DFT results

compound & symmetry & system & functional & remark & result & lab value \\
\hline
Ba$_2$ScBiO$_6$ & R-3 & ε$_{biax}$ = +2% in the (0001) plane & mBEEF & - & energy relative to the unstrained structure 8.841 meV/atom; mean in-plane stress (negative in compression) 4.936 GPa & - \\
SnTe$_2$ & P6$_3$/mmc & - & HSE & - & calculated band gap 0.00 eV & - \\
Ta2Ti3VC3 & P3m1 & - & PET-OMAD-S (machine-learned potential) & - & formation energy per atom -0.65 eV/atom & - \\
ScGaAl$_2$N$_4$ & Pm & - & mBEEF & - & calculated direct band gap 3.680 eV & - \\
Ni$_3$Sb & Pm-3m & - & r²SCAN & - & DOS near E$_F$ (about ±0.4 eV) 0.762 states/eV per atom; frequency of the highest optical mode at Γ in the computed cell 250.5 cm-1 & - \\
Hf$_3$ZrPd$_2$ & P4mm & - & PET-MAD-S 1.6 (machine-learned potential) & - & V/N 19.5 Å³ per atom & - \\
BaHOBr & P6$_3$mc & keeping the SrHOBr lattice & GGA-PBEsol & - & calculated direct band gap 4.729 eV & - \\
AgPtCu & P4/nmm & - & MACE-MPA-0 (machine-learned potential) & - & Hill shear modulus 44.04 GPa; Young's modulus (Voigt–Reuss–Hill average) 119.1 GPa; stiffness matrix element C11 211.8 GPa; stiffness matrix element C12 72.60 GPa; stiffness matrix element C13 123.9 GPa; stiffness matrix element C33 149.1 GPa & - \\
Pd$_3$Cu$_5$ & Cmmm & uniaxial strain ∥ [001]: +2.4%, transverse dimensions constant & SevenNet-0 (machine-learned potential) & - & frequency of the lowest Γ-point optical mode (negative values denote imaginary frequencies) 56.27 cm-1 & - \\
Sc$_2$Si & P-3m1 & - & optPBE-vdW & without LO-TO splitting & ω$_{max}$(Γ) 323 cm-1 & - \\
CuZn$_2$Al & Pmm2 & - & OFR2 & - & formation energy per atom -0.04 eV/atom & - \\
Y$_4$Al$_2$O & I4/mmm & - & MACE-MPA-0 (machine-learned potential) & - & formation energy per atom -1.06 eV/atom & - \\
CsRb$_2$LaI$_6$ & R3 & - & DD-RSH-CAM & - & calculated band gap 6.41 eV & - \\
TiPd$_2$ & I4/mmm & uniaxial strain ∥ [001]: -1% & HSE & - & calculated band gap 0.00 eV & - \\
Cs$_2$TiIBr$_4$Cl & I4mm & - & LDA & - & calculated band gap 0.87 eV & - \\
AcAgOTe & P4/nmm & - & vdW-DF-cx & - & calculated direct band gap 1.344 eV & - \\
Cu$_2$AlInW$_4$O$_{16}$ & C2 & - & GGA-PBEsol & doubtful & static relative permittivity 20.2 & - \\
ZnPbBr$_4$ & P2/m & - & LDA & - & V/N 26.9 Å³ per atom & - \\
beta′-MoO$_3$ & - & - & r²SCAN & - & V/N 13.4 Å³ per atom & volume 13.18 Å³/atom (diffraction) \\
InGa$_2$NAs$_2$ & Imm2 & under +2.25% shear between [100] and [001] & mBEEF & - & DOS near E$_F$ (about ±0.2 eV) 0.044 states/eV per atom & - \\
MnPd$_2$In & Fm-3m & ε$_{biax}$ = -1.5% in the (001) plane & HSE & - & magnetic moment per atom 1.16 μB/atom & - \\
Al$_2$BAs$_3$ & I-4m2 & - & r²SCAN & - & V/N 19.7 Å³ per atom & - \\
Pb$_2$BO$_3$Br & P321 & - & mBEEF & - & direction-averaged hole mass m$_h$ (harmonic mean) 1.159 m₀ & - \\
SnSi$_2$Ge & Cm & - & HSE & - & V/N 24.1 Å³ per atom & - \\